- Sr2NdIn (Fm-3m): GGA-PBE volume 37.9 Å^3/atom
- InGaSb2 (R-3m): PET-MAD-S 1.6 (machine-learned potential) (remark: without LO-TO splitting) highest phonon wavenumber at q = 0 (without LO–TO splitting) 117 cm-1
- Cu3AsS4 (#31): PBE+D3(BJ) volume 18.1 Å^3/atom [experiment: volume = 18.46 Å³/atom (diffraction)]
- MnFePtNi5 (#123), -3% equibiaxial strain in (100), other strain components zero: optB88-vdW DOS within ~0.2 eV of EF 0.855 states/eV per atom, spin polarization P close to the Fermi level -21.15 %, max. atomic spin moment ms 2.990 μ_B
- rock-salt HfN (Fm-3m), +2.25% biaxial strain in the (001) plane, other dimensions held: GGA-PBE average nearest-neighbour interatomic distance 2.274 Å, shortest bond length from N to its first coordination sphere 2.274 Å, longest N bond length in the first coordination shell 2.325 Å
- Ag2CoSn (#225): SevenNet-0 (machine-learned potential) volume 17.7 Å^3/atom
- D022 VNi3, at p = 16 GPa: DFT-LDA DOS within ~0.2 eV of EF 0.602 states/eV per atom, mean Fermi velocity ⟨vF⟩ 2.971 10⁵ m/s
- NbWS4 (#8): SCAN DOS within ~0.2 eV of EF 0.415 states/eV per atom
- Ba2IrO4 (#139), uniaxial strain ∥ [100]: +3%: MACE-MPA-0 (machine-learned potential) volume 16.1 Å^3/atom
- anatase-type ZrO2, under uniaxial strain of +1% in the [001] direction, other dimensions fixed: HSE06@PBE theoretical smallest valence-to-conduction band gap at the same k-point 6.135 eV [experiment: unstrained ZrO2 (monoclinic, P21/c): smallest direct gap = 5.3 eV (electron energy loss spectroscopy)]
- tetragonal SrTiO3: B3LYP theoretical VBM–CBM gap 3.76 eV [experiment: band gap = 3.26 eV (perovskite, single crystal, 3 K, optical absorption)]
- LiOH (#129): r2SCAN+D3(BJ) volume 8.3 Å^3/atom [experiment: volume = 9.08 Å³/atom (diffraction)]
- 4H-SiC (#186), +1% isotropic strain within the (0001) plane: GGA-PBEsol volume 10.5 Å^3/atom [experiment: unstrained SiC (R3m): volume = 10.35 Å³/atom (diffraction)]
- ordered In0.125Ga0.25Al0.625N (#111), -0.5% isotropic strain within the (001) plane: GGA-PBE energy difference ΔE with respect to the unstrained lattice 0.508 meV atom⁻¹, average in-plane normal stress (+ tensile, − compressive) -1.264 GPa
- TiSi5N8 (#166): MACE-MPA-0 (machine-learned potential) (remark: without LO-TO splitting) highest phonon wavenumber at q = 0 (without LO–TO splitting) 892 cm-1
- YScInAlO6 (R3): GGA-PBE (remark: doubtful) hole effective mass (harmonic mean over directions) 1.782 mₑ
- tetrataenite (NiFe): DFT-LDA heat of formation -0.04 eV/atom
- ordered Hf0.25Zr0.5Ti0.25O2 (#35), -4.5% equibiaxial strain in (001), other strain components zero: PET-OMAD-S+D3(BJ) (machine-learned potential) energy difference ΔE with respect to the unstrained lattice 77.14 meV atom⁻¹, average in-plane normal stress (+ tensile, − compressive) -25.82 GPa
- WHf2SiO8 (#6), at p = 4.5 GPa: GGA-PBEsol theoretical VBM–CBM gap 0.00 eV
- SnTi3CGe3 (#8): GGA-PBE DOS within ~0.2 eV of EF 0.632 states/eV per atom
- AlN, uniaxial strain ∥ [0001]: +0.8%: PET-OMat-S (machine-learned potential) volume 10.7 Å^3/atom [experiment: unstrained AlN (P63mc): volume = 10.43 Å³/atom (diffraction)]
- EuCo3Al2 (P6/mmm): PBE+U lattice parameter a 9.137 Å, unit-cell parameter c 3.879 Å
- cubic perovskite BaMoO3: SevenNet-l3i5 (machine-learned potential) shear modulus (VRH average) 30.60 GPa, isotropic Young's modulus in the Voigt–Reuss–Hill (VRH) scheme 85.85 GPa, elastic constant C11 170.2 GPa, elastic constant C12 135.3 GPa, elastic constant C44 44.52 GPa, νH 0.403 [experiment: shear modulus = 94 GPa (cubic perovskite)]
- ordered W0.25Mo0.75S0.5Te1.5 (#44), uniaxial strain ∥ [100]: -2.25%: GGA-PBE theoretical VBM–CBM gap 0.23 eV